Formula  Symmetry  Case  observed  Theory  Remark  Result
monoclinic H2LaO4Y  Pm, monoclinic  1/1 superlattice  -  r²SCAN  -  average distance from La to its 7 nearest neighbors 2.472 Å; average distance from Y to its 7 nearest neighbors 2.366 Å
tetragonal ordered Al0.25In0.25Ga0.5Sb  P-4m2, tetragonal  1/1 superlattice  -  revPBE+D3(BJ)  doubtful: it includes the strain energy of another functional's geometry  ΔEf 0.0 eV/atom
Se2W  -  two-dimensional crystal  -  LDA  -  calculated direct gap Eg,dir 1.612 eV
monoclinic Na6Sn2Zn  C2/m, monoclinic  -  -  PBE  -  ΔEf -0.2 eV/atom
In2Ga2SbAs3  R3m  -  -  PBE  -  ΔEf -0.2 eV/atom
monoclinic S2Se2SnZr  P2/m, monoclinic  2/2 superlattice  -  r2SCAN+D3(BJ)  -  ΔEf -1.0 eV/atom
tetragonal ordered SnPbSeTe0.5S0.5  P4/mmm, tetragonal  3/3 superlattice  -  PBEsol  doubtful: it includes the strain energy of another functional's geometry  ΔEf -0.4 eV/atom
triclinic ordered Hf0.5Zr0.5Cl4  P-1, triclinic  2/2 superlattice  -  vdW-DF-cx  -  mean atomic volume 27 Å^3/atom
O2W  -  two-dimensional crystal, 180°-twisted bilayer, O-on-W stacking  -  rev-vdW-DF2  -  bilayer binding energy 0.297 J m⁻²
BN  -  two-dimensional crystal, 180°-twisted bilayer, N-on-B stacking  -  LDA  -  EA 1.9 eV
SnGe3TeSe2S  Pm  3 + 3 superlattice  -  LDA  -  calculated band gap 0.3 eV
B2 ClRb  -  -  bulk modulus = 17.9 GPa (8-coordinate, high-pressure phase)  RPBE  -  compression modulus 15 GPa
Co2Ni2SiGe3  P1  2 + 2 superlattice  -  vdW-DF-cx  -  ΔEf -0.3 eV/atom
BaSrHf2O6  Fm-3m  -  -  PBEsol  -  mean atomic volume 14 Å^3/atom
AlBSb2  P-4m2  -  -  r²SCAN  -  mean atomic volume 24 Å^3/atom
orthorhombic B4CoFeNi2  Pmm2, orthorhombic  1/1 superlattice  -  LDA  -  net magnetic moment μ 0.1 μ_B/atom
S2Zr  -  two-dimensional crystal, parallel-stacked bilayer, S on top of Zr  -  PBE  -  calculated direct gap Eg,dir 1.487 eV
HfSnCl8  P2  1 + 1 superlattice  -  r2SCAN+D3(BJ)  doubtful  harmonic average of the effective mass of holes over crystal directions 2.360 m₀
orthorhombic ordered Hf0.5Zr0.5VRe  Pmma, orthorhombic  2/2 superlattice  -  PET-OMAD-S (machine-learned potential)  -  VRH shear modulus G 45.11 GPa; Hill-averaged Young's modulus 125.0 GPa; VRH Poisson's ratio 0.385; longitudinal wave speed cL in a polycrystal 4.391 km s⁻¹; transverse wave speed cT in a polycrystalline solid 1.897 km s⁻¹; θD from elastic constants 251.0 K
hexagonal NW  P63/mmc, hexagonal  -  NW (P-6m2): volume = 10.23 Å³/atom (diffraction)  PBEsol  -  mean atomic volume 10 Å^3/atom
trigonal BInPSb  P3m1, trigonal  -  -  LDA  -  calculated band gap 0.2 eV
GaS  -  two-dimensional crystal  -  HSE06@PBE  -  calculated band gap 3.3 eV
monoclinic AlAs2P2Sb3  Pm, monoclinic  2/2 superlattice  -  PBE  -  DOS within ~0.4 eV of EF 0.248 states/eV per atom
orthorhombic ordered Hf0.5Ti0.5W0.5Mo0.5Si2  Pmm2, orthorhombic  1/1 superlattice  -  PET-MAD-S 1.6 (machine-learned potential)  -  VRH shear modulus G 67.03 GPa; Hill-averaged Young's modulus 175.4 GPa; largest normal-mode wavenumber at the simulation cell's Brillouin-zone center 405.6 cm⁻¹; VRH Poisson's ratio 0.308; longitudinal wave speed cL in a polycrystal 5.395 km s⁻¹; transverse wave speed cT in a polycrystalline solid 2.839 km s⁻¹